DFT results

Within r2SCAN+rVV10, KAg2YCl6 [R3] is found to have a formation enthalpy of -1.79 eV per atom.

Within r²SCAN, YAu2In3 [Pmc21] is found to have an abs. cross section per particle volume (small sphere in water, 400–700 nm) of 12 μm²/μm³ and an abs. cross section per particle volume (small sphere in water, 700–1350 nm) of 3.0 μm²/μm³.

C22H28Ag2N4O10S2 [P-1] was studied in r2SCAN+rVV10, where its silver electric field gradient (Vzz) equals -22.7 ×10²¹ V/m², its EFG asymmetry parameter η at the Ag site equals 0.18, its sulfur electric field gradient (Vzz) equals -1.12 ×10²¹ V/m², its EFG asymmetry parameter η at the S site equals 0.27, its absolute value of the nuclear quadrupole coupling constant of sulfur equals 1.87 MHz and its highest S NQR frequency equals 0.948 MHz.

Fe4 Ga1 Ge1 Ir2 [P-4m2] was studied in r²SCAN, where its minimum iron–iridium bond distance d_min equals 2.55 Å, its minimum iridium–germanium bond distance d_min equals 2.55 Å, its Fe–Fe nearest-neighbor distance equals 2.56 Å and its minimum iron–gallium bond distance d_min equals 2.56 Å.

Within r²SCAN, Ba3 O9 Sc1 Zr2 [P-3m1] is found to have a ρ × λ (worst axis) of 53.9 ×10⁻¹⁶ Ω m² and a spin polarisation of the current of -100 %.

Within HSE06, Mg1 O6 Os1 Yb2 [R-3] is found to have a computed band-gap energy of 0.87 eV.

Ca3Pd3Ga2 [Cmcm] was studied in r²SCAN, where its unscreened free-electron (Drude) plasma energy equals 3.53 eV, its lowest bare plasma energy over all polarisations equals 2.15 eV, its lowest plasmon frequency equals 10.94 eV, its quasi-static Q_LSPR (−ε1/ε2) at 633 nm equals 0.82, its fraction of incident sunlight absorbed by an opaque specimen equals 33 % and its luminous transmittance of a 10 nm thick film equals 38 %.

Within r2SCAN+rVV10, BaMoO4Cl [C2/m] is found to have an electron effective mass of 14.00 m_0.

Ge4 Pd4 Sr3 [Immm] was studied in r²SCAN, where its imaginary part of the interband dielectric function at 0.5 eV equals 48, its imaginary part of the interband dielectric function at 0.75 eV equals 37, its imaginary part of the interband dielectric function at 1 eV equals 29, its imaginary part of the interband dielectric function at 1.25 eV equals 24, its imaginary part of the interband dielectric function at 1.5 eV equals 19 and its imaginary part of the interband dielectric function at 2 eV equals 8.1.

Within r²SCAN, Hf4Co4Ge7 [I4/mmm] is found to have a B0 of 174 GPa.

Within r²SCAN, Cd2 Pr1 [P6/mmm] is found to have a CIE 1976 lightness of 77, an a* coordinate in CIELAB color space of 4, a CIE 1976 b* coordinate of 0.00 and a chroma in the CIE L*a*b* colour space of 4.

Within r2SCAN+rVV10, ZnSn3Sb4 [R3m] is found to have a Drude plasma energy ħΩ_p of 1.34 eV, an RMS Fermi velocity of 3.79 ×10⁵ m/s, a figure of merit ρ0λ of 108 ×10⁻¹⁶ Ω m², an ωp,min of 0.68 eV, a largest principal value of ωp of 1.57 eV and a best-axis ρλ of 79.5 ×10⁻¹⁶ Ω m².

Within r²SCAN, Al12 Ga3 Zn1 [P4/mmm] is found to have an average volume per atom of 16.0 Å^3/atom.

Fe2Co5SiB2 [P4/mbm] was studied in r²SCAN, where its formation enthalpy equals -0.28 eV per atom.

Within r²SCAN, Ni6 Pt5 W1 [Immm] is found to have a formation enthalpy of -0.12 eV per atom.

Ni(NO3)2·6H2O [P-1] was studied in HSE06, where its computed band-gap energy equals 5.01 eV.

Y2GeSe [R-3m] was studied in r2SCAN+rVV10, where its band center ε_4p − EF of occupied Se states equals -4.06 eV.

Within r²SCAN, Al2 Hf1 Ni4 Ti1 [P-6m2] is found to have an absolute value of the nuclear quadrupole coupling constant of titanium of 27.8 MHz, a highest Ti NQR frequency of 5.97 MHz, an aluminum electric field gradient (Vzz) of 4.17 ×10²¹ V/m², an EFG asymmetry parameter η at the Al site of 0.00, an absolute value of the nuclear quadrupole coupling constant of aluminum of 14.8 MHz and a highest Al NQR frequency of 4.43 MHz.

Measurements on Cu2 Ge2 Tm1 (I4/mmm) find a volume of 16.46 Å³/atom (diffraction). Cu2 Ge2 Tm1 [I4/mmm] was studied in r²SCAN, where its average volume per atom equals 16.3 Å^3/atom.

C1 Ga1 Ti3 [Pmmn] was studied in r²SCAN, where its ⟨q_Bader⟩(Ti) equals 1.17 e, its ⟨q_Bader⟩(Ga) equals -1.45 e and its ⟨q_Bader⟩(C) equals -2.05 e.

Within r2SCAN+U, CsMo3O8 [P-3m1] is found to have a minimum molybdenum–oxygen bond distance d_min of 1.72 Å and a minimum cesium–oxygen bond distance d_min of 3.26 Å.

Ca2GeP2 [Cmc21] was studied in r2SCAN shifted to the HSE06 gap, where its n(0) equals 3.36, its high-frequency relative permittivity equals 11.3, its 589 nm refractive index equals 4.06, its Δn(λ → ∞) equals 0.175, its birefringence value (Δn) at λ = 589 nm equals 0.259 and its E_onset (direct absorption, α = 1/μm) equals 1.05 eV.

Within r²SCAN, S3 Sm1 Tm1 [Pnma] is found to have an n-type DOS effective mass of 0.38 m_0, a conduction band effective density of states Nc at 300 K of 6e+18 per cm³, an energy separation between the two lowest conduction bands of 0.64 eV, an effective mass of holes of 0.93 m_0, a hole DOS effective mass of 2.1 m_0 and a hole effective density of states (Nv) at 300 K of 7.5e+19 per cm³.

BaPdPtGa3 [Cmcm] was studied in r²SCAN, where its CIE 1976 lightness equals 79, its a* coordinate in CIELAB color space equals -4, its CIE 1976 b* coordinate equals 0.00 and its chroma in the CIE L*a*b* colour space equals 4.